Calculated properties

Crystal, Space group, Method, Result, measured
orthorhombic SiP, Cmc21, DFT (LDA), enthalpy of formation -0.14 eV per atom, "formation enthalpy -62 kJ/mol (298 K, relative to white phosphorus)"
PbFeO4B, "Pnma, orthorhombic", vdW-DF2, lattice constant a 6.783 Å; unit-cell parameter b 6.093 Å; c 8.959 Å, "a = 6.984, b = 5.974, c = 8.345 Å (diffraction, on the paper's own axes)"
hexagonal copper(II) sulphide, -, HSE06+D3, enthalpy of formation -0.22 eV per atom, formation enthalpy -53.1 kJ/mol (298 K)
zircon-type lutetium(III) phosphate, -, r²SCAN+D3, lattice constant a 6.774 Å; c 5.945 Å, "a = 6.792, c = 5.955 Å (zircon)"